{"compound": "SnZnCu₂S₂Se₂", "space_group": "C2, monoclinic", "method": "DFT-r2SCAN", "D_calc [g/cc]": 5.175, "nearest-neighbor distance averaged over all atoms [Å]": 2.348, "unit-cell parameter a [Å]": 12.44, "lattice parameter b [Å]": 5.536, "unit cell dimension c [Å]": 5.551, "angle β between the conventional lattice vectors a and c [degrees]": 116.4}
{"compound": "AlCu₂Ti", "space_group": "P6₃/mmc, hexagonal", "method": "DFT-HSE06", "theoretical E_g [eV]": 0.00}
{"compound": "SnZrHfS₆", "space_group": "Cm, monoclinic", "system": "+2% biaxial strain in (001), no Poisson relaxation", "method": "GW (G0W0@r²SCAN)", "theoretical E_g [eV]": 1.62}
{"compound": "zinc-blende BeS", "space_group": "F-43m", "system": "-1.5% biaxial strain in the (001) plane", "method": "DFT-PBEsol", "theoretical E_g [eV]": 2.74, "expt.": "unstrained BeS (F-43m): band gap 5.5 eV"}
{"compound": "MgSc2GeO6", "space_group": "P-3m1", "system": "-1.6% biaxial strain in the (0001) plane", "method": "LDA+SOC", "strain-induced change in total energy [meV/atom]": 3.674, "half-trace of the in-plane stress tensor (compression negative) [GPa]": -3.293}
{"compound": "Mn", "space_group": "R3̄m, rhombohedral", "system": "+2% biaxial strain in (0001), no Poisson relaxation", "method": "DFT-HSE06", "theoretical E_g [eV]": 0.00, "expt.": "unstrained Mn (P4132): band gap 0 eV (a metal, no gap)"}
{"compound": "Re₄S₄Te₃Se", "space_group": "R3m, rhombohedral", "system": "(0001) biaxial strain, ε = +1%", "method": "DFT-r2SCAN", "perpendicular strain ε_⊥ along the (0001) normal [%]": -0.575}
{"compound": "TlMgSbCl₆", "space_group": "P312, trigonal", "method": "PET-OMat-S (machine-learned potential)", "elastic constant C44 [GPa]": 5.91, "Voigt-Reuss-Hill Poisson ratio ν_VRH": 0.334, "longitudinal wave speed c_L in a polycrystal [km/s]": 2.726, "speed of sound (shear waves, polycrystal) [km/s]": 1.362, "θ_D from elastic constants [K]": 143.5}
{"compound": "Cs₄HCl₂Br", "space_group": "P2/m, monoclinic", "method": "DFT-PBEsol", "remark": "doubtful", "direction-averaged hole mass m_h (harmonic mean) [m_e]": 3.568}
{"compound": "SnAgHf₄N₂", "space_group": "P6̄m2, hexagonal", "method": "DFT-PBEsol", "lowest zone-centre optic mode frequency (negative when imaginary) [cm-1]": 46.35, "basal-plane resistivity due to electron-phonon scattering at 300 K [μΩ cm]": 17.99, "c-axis resistivity due to electron-phonon scattering at 300 K [μΩ cm]": 251.7, "electron-phonon coupling strength λ": 0.277, "electron mean free path λ (300 K) [nm]": 8.160}
{"compound": "KSbTe₂", "space_group": "R3m, rhombohedral", "method": "DFT-HSE06", "theoretical E_g (direct) [eV]": 1.722, "direction-averaged hole mass m_h (harmonic mean) [m_e]": 0.764}
{"compound": "LaCuSb", "space_group": "P63/mmc", "method": "rSCAN", "volume per atom [Å³ per atom]": 24.8}